HoNi2B2 (C2/c): theory against experiment

### Volume
| source | value | notes |
|---|---|---|
| DFT-r2SCAN | 11.84 Å³/atom | calculated |
| lab | 12.08 Å³/atom | diffraction |